Simulation summary

According to PBEsol, Li₂CdSiSe₂STe [Cm, No. 8] has an atomic volume of 23.8 Å³/atom.
According to PET-OMat-S (machine-learned potential), Pb₇SnTe₈ [Fm3̄m, No. 225] has an atomic volume of 35.2 Å³/atom.
According to r2SCAN, Ru₅Pt₃ [P6̄m2, No. 187] has an atomic volume of 14.2 Å³/atom.
At the HSE06 level, Ti₂CSi [Pmc2₁, No. 26] shows an atomic volume of 11.6 Å³/atom.
According to HSE06, LiNi₂Si [Fm3̄m, No. 225] has an atomic volume of 10.3 Å³/atom.
At the PBEsol level, Cu₃Al [I4/mmm, No. 139] shows an atomic volume of 12.0 Å³/atom.
According to SevenNet-0+D3(BJ) (machine-learned potential), GaSeF [P2₁/m, No. 11] has an atomic volume of 20.9 Å³/atom.
According to EAM (force field), Zr₂PdAl₃ [R3̄m, No. 166] (remark: doubtful: it relaxed to a cell whose proportions differ from the given one's by over 8%) has an atomic volume of 18.3 Å³/atom.
According to LDA, YClBr₂ [C2/m, No. 12] has an atomic volume of 31.3 Å³/atom.
According to PBEsol, SrCaSb [I4/mmm, No. 139] (pressure: 6 GPa) has an atomic volume of 29.2 Å³/atom.
At the PBEsol level, CdZn₂Te₃ [P3m1, No. 156] shows an atomic volume of 29.9 Å³/atom.
According to LDA, MgCu₂GeTe₂Se₂ [Fmm2, No. 42] has an atomic volume of 24.3 Å³/atom.
At the PBEsol level, gallium orthotantalate (GaTaO₄) [F4̄3m, No. 216] shows an atomic volume of 25.0 Å³/atom.
According to HSE06, A15 triniobium germanide [Pm3̄n, No. 223] has an atomic volume of 16.9 Å³/atom. In the lab, it shows a volume of 17.25 Å³/atom (diffraction).
At the r2SCAN+SOC level, PtCu₃ [C2/m, No. 12] shows an atomic volume of 12.6 Å³/atom.
At the rev-vdW-DF2 level, MgTaSb [P4/nmm, No. 129] shows an atomic volume of 21.2 Å³/atom.
According to vdW-DF2, Cu₅NiSn₂ [I4/mmm, No. 139] has an atomic volume of 15.9 Å³/atom.
According to PET-OMAD-S (machine-learned potential), HfAg [Pmma] has an atomic volume of 18.8 Å³/atom.
According to r2SCAN, NaK₂F₃ [I4/mmm, No. 139] has an atomic volume of 16.9 Å³/atom.
At the SCAN+rVV10 level, CdSiN₂ [I4̄2d, No. 122] (pressure: 4 GPa) shows an atomic volume of 11.5 Å³/atom.
According to rev-vdW-DF2, cadmium carbodiimide (CdCN₂) [R3̄m, No. 166] ((0001) in-plane biaxial strain of -1%) has an atomic volume of 13.3 Å³/atom. In experiments on unstrained CdCN2 (R-3m), the volume is 13.10 Å³/atom (diffraction).
According to MACE-MPA-0 (machine-learned potential), NbFeNiSi₂ [I4̄m2, No. 119] has an atomic volume of 12.9 Å³/atom.
At the r2SCAN level, Na2Ga2OSe3 [C2] (+0.5% uniaxial strain along [010]) shows an atomic volume of 22.3 Å³/atom.
According to PBEsol, RhAu3 [Pm-3m] has an atomic volume of 16.1 Å³/atom.
At the PBEsol level, KRhF₆ [R3̄, No. 148] (pressure: 20 GPa) shows an atomic volume of 10.3 Å³/atom.
At the HSE03 level, LiCa₂Mg₃Au₆ [Cmmm, No. 65] shows an atomic volume of 19.9 Å³/atom.
At the PBEsol level, KInS [Cmcm, No. 63] shows an atomic volume of 28.9 Å³/atom.
According to BEEF-vdW, ordered RuGe₀.₂₅Si₀.₇₅ [R3, No. 146] has an atomic volume of 13.6 Å³/atom.
At the HSE06 level, CuHg₂GaTe₄ [I4̄, No. 82] shows an atomic volume of 31.2 Å³/atom.
At the HSE06 level, MgHg3SSe2Te [Cm] (+1.2% biaxial strain in the (100) plane) shows an atomic volume of 29.6 Å³/atom.
According to r2SCAN+D3(BJ)-ATM, tricalcium dinitride (Ca₃N₂) [P3̄m1, No. 164] ((101̄0) in-plane biaxial strain of -2.4%) has an atomic volume of 16.6 Å³/atom.
At the PBEsol level, K₂TiCl₂I₄ [C2/m, No. 12] shows an atomic volume of 33.9 Å³/atom.